Calculated properties

Compound	Symmetry	System	Functional	Remark	Result	lab value
calcite-type CdCO3	-	-	DFT-LDA	-	volume 10.9 Å³/atom	volume 11.39 Å³/atom (diffraction)
c-BN	-	pressure: 4 GPa	GW (G0W0 from PBE)	-	calculated band gap 6.07 eV	BN (zinc blende, F-43m) at ambient pressure: band gap 6.1 eV (indirect)
CaMg2As2	P-3m1	pressure: 2 GPa	GW (G0W0 from PBE)	-	calculated band gap 1.96 eV	-
Li4SO	P4/mmm	-	DFT (r2SCAN)	doubtful: it includes the strain energy of another functional's geometry	energy of mixing from Li2O and Li2S in the Fm-3m structure 135.9 meV/atom	-
Sb3AlP4	P-4m2	-	PET-OMAD-S (machine-learned potential)	-	energy of formation 0.24 eV/atom	-
LaOCl	P4/nmm	pressure: 3 GPa	HSE06@PBE	-	calculated smallest direct gap 5.987 eV	-
SnSi3C4	P-43m	-	DFT (PBEsol)	-	energy of formation 0.07 eV/atom	-
Sr2NH	R-3m	-	DFT (PBEsol)	-	lattice constant a 3.766 Å; lattice constant c 18.73 Å; density 4.120 g/cm³; mean distance to the nearest neighbour 2.622 Å	-
GaAl2PAs2	I-4m2	-	DFT (r2SCAN)	-	volume 22.1 Å³/atom	-
WCo2Al	P4/mmm	-	DFT (PBE)	-	density of states within about 0.2 eV of the Fermi level 0.446 states/eV per atom; mean Fermi velocity 3.927 10⁵ m/s	-
NaLi3F4	Pm-3m	-	PBE+D4	doubtful: it includes the strain energy of another functional's geometry	energy of mixing from LiF and NaF in the Fm-3m structure 73.50 meV/atom	-
Ga2AlNAs2	I-4m2	-	PET-OMAD-S+D3(BJ) (machine-learned potential)	-	bulk modulus 95 GPa	-
MgZnSe2	R-3m	-1.2% uniaxial strain along [0001]	DFT (PBEsol)	-	transverse speed of sound in a polycrystal 2.545 km/s; elastic Debye temperature 316.2 K	-
cubic GaP	-	(001) in-plane biaxial strain of -2.25%	PET-OMAD-S (machine-learned potential)	-	energy relative to the unstrained cell 8.183 meV/atom; mean in-plane stress, positive in tension -2.950 GPa	-
LaPb3	Pm-3m	at 4 GPa	DFT (PBEsol)	-	lattice constant a 4.780 Å; density 11.56 g/cm³; mean distance to the nearest neighbour 3.380 Å; shortest distance from Pb to its first shell of neighbours 3.380 Å; longest distance from Pb to its first shell of neighbours 3.380 Å; change in volume -6.069 %	LaPb3 (Pm-3m) at ambient pressure: a = 4.941 Å (diffraction)
BeHgZnTe3	P3m1	-	DFT (PBEsol)	-	elastic constant C13 31.53 GPa; elastic constant C33 99.53 GPa; elastic constant C44 19.68 GPa; Poisson's ratio (Hill average) 0.306; longitudinal speed of sound in a polycrystal 3.470 km/s; transverse speed of sound in a polycrystal 1.834 km/s	-
B3 ZnO	-	+1.5% biaxial strain parallel to (001), zero out-of-plane strain	DFT (PBEsol)	-	mean distance to the nearest neighbour 1.994 Å; shortest distance from O to its first shell of neighbours 1.994 Å; longest distance from O to its first shell of neighbours 1.994 Å	-
B2 NiAl	Pm-3m	-	PET-OMAD-S (machine-learned potential)	-	bulk modulus 156 GPa	bulk modulus 166 GPa
SrRh2	Fd-3m	-	DFT (PBE)	-	volume 19.6 Å³/atom	-
KN3	R-3m	-	DFT (r2SCAN)	-	density 1.662 g/cm³; mean distance to the nearest neighbour 1.597 Å; lattice constant a 4.153 Å; lattice constant c 16.28 Å; mean distance from the K site to its 6 nearest neighbours 2.845 Å	KN3 (body-centred tetragonal, I4/mcm): density 2.04 g/cm³
cubic perovskite CsCdF3	Pm-3m	-	DFT-LDA	-	calculated smallest direct gap 4.157 eV	-
Ag2AuGe	F-43m	-	DFT (PBEsol)	-	volume 17.1 Å³/atom	-
GaYN2	P-4m2	-	HSE06@PBE	-	calculated smallest direct gap 2.966 eV	-
AlBAs2	P-4m2	+0.5% uniaxial strain along [100]	PBE+D3(BJ)	-	energy relative to the unstrained cell 0.228 meV/atom; uniaxial stress, positive in tension 0.818 GPa	-